Computed values

Compound	Space group	System	Method	Remark	Result	observed
InAu2Sb	P21/m	-	SG4	doubtful: it includes the strain energy of another functional's geometry	formation energy -0.11 eV per atom	-
VMnAl2	P4/mmm, tetragonal	-1.5% (001) biaxial strain	PBEsol+DMFT	-	largest lasting moment of a d shell in the paramagnet 2.380 μB; largest instantaneous moment of a d shell 2.828 μB	-
Ti6In2O	P-3m1, trigonal	input structure in space group P-3m1	DFT (r2SCAN)	-	lattice constant a 5.921 Å; lattice constant c 4.795 Å; density 6.076 g/cm³; mean distance to the nearest neighbour 2.299 Å; shortest distance from In to another atom 2.935 Å	-
Ta2Nb2SiP7	P1, triclinic	-	DFT (r2SCAN)	-	density 6.805 g/cm³; mean distance to the nearest neighbour 2.481 Å; lattice constant a 4.727 Å; lattice constant b 6.508 Å; lattice constant c 6.939 Å; mean distance from the Si site to its first shell of neighbours 2.314 Å	-
B1 TaC	-	-	GW (G0W0 from PBEsol)	-	calculated band gap 0.00 eV	-
HfZrSi2O8	P-42m, tetragonal	at the lattice parameters of HfZrTi2O8	DFT (r2SCAN)	-	onset of strong absorption (10 per μm) 4.987 eV; reflectance at 589 nm 16.06 %; refractive index at 589 nm 2.331; extinction coefficient at 589 nm 0.112; refractive index at 193 nm 2.793; extinction coefficient at 193 nm 0.866	-
Sr2RhPt3Si4	P-4m2	-	PET-OMat-S (machine-learned potential)	-	lowest optical phonon at the zone centre (negative if imaginary) 68.22 cm⁻¹	-
Pd4Ni4Si3Ge	I4mm, tetragonal	-	hybrid DFT (HSE06)	-	volume 12.7 Å³ per atom	-
WReS2Te2	Cm, monoclinic	-	HSE06+D3(BJ)	-	calculated band gap 0.00 eV	-
rocksalt YSe	-	uniaxially strained by +0.8% along [001]	hybrid DFT (HSE06)	-	density of states within about 0.2 eV of the Fermi level 0.451 states/eV per atom; mean Fermi velocity 9.297 10⁵ m/s; energy relative to the unstrained cell 0.850 meV/atom; uniaxial stress, positive in tension 1.480 GPa	-
La2SiO5	C2/c, monoclinic	+1.5% (001) biaxial strain	PET-OMat-S (machine-learned potential)	-	volume 16.9 Å³ per atom	-
YCuTe2	C2/m, monoclinic	-	DFT-LDA	-	calculated band gap 0.47 eV	YCuTe2 (low-temperature trigonal, P-3m1): band gap = 0.6 eV (ceramic)
CaY2GaO	P4/mmm, tetragonal	-	hybrid DFT (HSE06)	doubtful: it includes the strain energy of another functional's geometry	formation energy -1.46 eV per atom	-
Nb2PtNi3	Pmm2	-	PET-OMat-S (machine-learned potential)	without LO-TO splitting	highest zone-center phonon 227 cm⁻¹	-
Ir2Ni	P-3m1	-0.75% biaxial strain in the (11-20) plane	vdW-DF2	-	calculated band gap 0.00 eV	-
rocksalt ScP	Fm-3m, cubic	-	DFT (r2SCAN)	-	bulk modulus 102 GPa	-
C2Sb2O6S2	C2/c, monoclinic	pressurized to 6 GPa	mBEEF	-	electron effective mass 1.01 electron masses	-
In4Ga2AlAs7	C2, monoclinic	(001)-plane biaxial strain: +1.6%, cell clamped out of plane	MACE-MPA-0 (machine-learned potential)	-	energy relative to the unstrained cell 5.509 meV/atom; mean in-plane stress, positive in tension 1.969 GPa	-
NbAg2	P6/mmm	-	hybrid DFT (HSE06)	doubtful	elastic constant C33 375.0 GPa	-
MgMn3SeTe3	Amm2, orthorhombic	-	PBEsol+DMFT	not the ground state	largest lasting moment of a d shell in the paramagnet 4.848 μB; largest instantaneous moment of a d shell 4.863 μB	-
YSb2	P4/nmm, tetragonal	-	hybrid DFT (HSE06)	-	density of states within about 0.4 eV of the Fermi level 0.464 states/eV per atom	-
rock-salt TlCl	Fm-3m	+2% biaxial strain in the (110) plane	DFT (PBEsol)	-	volume 32.3 Å³ per atom	unstrained TlCl (Pm-3m): volume = 29.68 Å³/atom (diffraction)
SnGeSi	P-3m1, trigonal	-	DFT-LDA	-	density of states within about 0.2 eV of the Fermi level 0.206 states/eV per atom	-
TlSe-type InGaTe2	I4/mcm	-	optB86b-vdW	-	volume 29.7 Å³ per atom	-